Calculated properties

Within PET-OMat-S (machine-learned potential), V2CO in R-3m is found to have a volume of 10.0 Å³ per atom.
InGaN2 in P3m1 was studied in GGA-PBEsol, where its volume equals 13.4 Å³ per atom.
Within GGA-PBE, Mg2SnSiO6 in R3 is found to have a volume of 10.3 Å³ per atom.
Bi2TlRbO4 in C2 ([100] axis strained uniaxially by -2%) was studied in MACE-MPA-0 (machine-learned potential), where its volume equals 25.1 Å³ per atom.
HfMo2N3 in P-3m1 was studied in GGA-PBEsol, where its volume equals 10.4 Å³ per atom.
Sb2SiO5 in Cmc21 was studied in AM05, where its volume equals 13.5 Å³ per atom.
Within PBE+D3(BJ), Y2Bi2Se3Te3 in Cm (-4.5% biaxial strain in the (100) plane) is found to have a volume of 28.7 Å³ per atom.
WSTe in Cm was studied in PET-OMAD-S+D3(BJ) (machine-learned potential), where its volume equals 20.3 Å³ per atom.
Within GGA-PBEsol, SnCu3 in Pm-3m is found to have a volume of 13.9 Å³ per atom. Experimentally, SnCu3 (Cmcm) has a volume of 14.27 Å³/atom (293 K, diffraction).
CuInO in Cmme was studied in GGA-PBEsol, where its volume equals 17.1 Å³ per atom.
Ta in Im-3m was studied in GGA-PBEsol, where its volume equals 17.6 Å³ per atom. As measured, it has a volume of 18.06 Å³/atom (diffraction).
Bi2OsFeI2 in P2/m (-1.5% (100) biaxial strain) was studied in GGA-PBEsol, where its volume equals 23.4 Å³ per atom.
LiMg in P4/mmm was studied in LDA, where its volume equals 19.0 Å³ per atom.
Within GGA-PBEsol, MnP-type PdSi (+2.4% (010) biaxial strain) is found to have a volume of 14.7 Å³ per atom. In the lab, unstrained PdSi (Pnma) shows a volume of 14.51 Å³/atom (diffraction).
Within GFN1-xTB (tight binding), Al2PAs in P3m1 (-2% biaxial strain in the (0001) plane) is found to have a volume of 20.9 Å³ per atom.
Within SevenNet-0 (machine-learned potential), Tl2ClBr in P4/mmm is found to have a volume of 36.7 Å³ per atom.